DFT results

1. VRh7 [P-6m2]: r2SCAN+rVV10 average volume per atom 13.5 Å³/atom
2. Cu6Pd2BiSb [P-6m2]: PBEsol (remark: doubtful) density of states within about 0.2 eV of the Fermi energy 0.352 states/eV per atom
3. Sr3In3Ge2NbO14 [P321]: MACE-MPA-0 (machine-learned potential) wavenumber of the lowest-lying optical phonon at the Brillouin zone centre (negative if imaginary) -59.66 cm^-1
4. AgCu3Se2 [C2/m]: HSE06 density of states within about 0.4 eV of the Fermi energy 0.052 states/eV per atom
5. MoH3F3 [R3m]: LDA effective mass of electrons 2.53 m₀
6. Mn3Fe3Ga2 [Pmmm]: PBEsol formation energy from the elements -0.07 eV/atom
7. NiO [R-3m], +1.5% uniaxial strain along [1-100]: r2SCAN calculated band gap 2.28 eV; vs measured: unstrained NiO (R-3m): band gap = 4.0 eV (powder, O K-edge x-ray emission and absorption)
8. SrCaIrPtSn4 [Amm2], -1% biaxial strain in the (001) plane: BEEF-vdW calculated band gap 0.00 eV
9. rhombohedral Bi2Te3 [R-3m], +1.6% uniaxial strain along [0001]: PET-MAD-S 1.6+D3(BJ) (machine-learned potential) average volume per atom 35.3 Å³/atom; vs measured: unstrained Bi2Te3 (R-3m): volume = 33.87 Å³/atom (diffraction)
10. HfRu3C [Pm-3m], -0.8% biaxial strain in the (110) plane: PBEsol average volume per atom 13.0 Å³/atom
11. CH3Br [Cmc2_1]: PBEsol+D3(BJ) (remark: without LO-TO splitting) highest optical phonon frequency at Γ 3071 cm^-1
12. Sc3InAl2N6 [Amm2], +1.2% uniaxial strain along [010]: r2SCAN calculated band gap 1.14 eV
13. Pu3Ge [P4mm]: rMS-RPBEl magnetization M 0.00 μB/atom
14. LiScSn2O6 [R3]: vdW-DF average volume per atom 12.4 Å³/atom
15. CoAl [P2_13]: r2SCAN formation energy from the elements -0.36 eV/atom; vs measured: CoAl (ξ): formation enthalpy = -110 kJ/mol, or -0.572 eV/atom
16. Ta8Co2AlGa [P422], -3% biaxial strain in the (001) plane: mBEEF density of states within about 0.4 eV of the Fermi energy 0.756 states/eV per atom
17. CsCl-type CoSi [Pm-3m], spins alternating (110) planes: PBEsol density 6.890 g/cm^3, average nearest-neighbor distance 2.390 Å; vs measured: CoSi (P213): density = 6.582 g/cm³ (X-ray)
18. FeCo2Ni [I-4m2]: r2SCAN magnetization M 1.75 μB/atom
19. C6H16ClN [P31c], at 1.5 GPa: CHGNet 0.3.0+D3(BJ) (machine-learned potential) average volume per atom 7.2 Å³/atom; vs measured: C6H16ClN (P31c) at ambient pressure: volume = 8.60 Å³/atom (120 K, diffraction)
20. ZrFeRh4 [F-43m]: GAM average volume per atom 16.1 Å³/atom
21. Hf2Ni2Zn3 [C2/m]: PBEsol formation energy from the elements -0.40 eV/atom
22. NaGaO2 [P6_3/mmc], on the lattice of CuGaO2: r2SCAN calculated smallest direct gap 2.579 eV
23. ordered ZnSe0.125Te0.875 [Fmm2]: PBEsol+D3 (remark: doubtful: it includes the strain energy of another functional's geometry) formation energy from the elements -0.24 eV/atom
24. Co7Ag [P-6m2]: PBEsol average volume per atom 11.1 Å³/atom
25. TiPt3Se6Te2 [P3m1]: rev-vdW-DF2 calculated band gap 0.00 eV
26. Ti3Co2Cu [P-3m1]: LAK (remark: doubtful) magnetization M 0.15 μB/atom
27. TaS2 [R-3m], at 4 GPa: r2SCAN+D3(BJ) average volume per atom 18.4 Å³/atom; vs measured: TaS2 (Fmm2) at ambient pressure: volume = 35.06 Å³/atom (diffraction)
28. Lu3Cu3SeS5 [P31m]: PBEsol average volume per atom 19.2 Å³/atom
29. La2CoIr3B4C2 [P-4m2]: r2SCAN density 10.62 g/cm^3, average nearest-neighbor distance 1.945 Å
30. Ti2MoCu [Fm-3m]: EAM (force field) bulk modulus K 125 GPa
31. In8P7Sb [P-4m2], on the lattice of In8As7Sb: r2SCAN elastic constant C33 69.95 GPa, elastic constant C44 37.97 GPa, Poisson's ratio (Voigt–Reuss–Hill average) 0.204, polycrystalline longitudinal sound velocity 4.285 km s⁻¹, polycrystalline shear wave velocity 2.612 km s⁻¹, elastic Debye temperature θD 278.6 K
32. ZrPd5Ga [P4/mmm], -1% uniaxial strain along [001]: r2SCAN average volume per atom 16.1 Å³/atom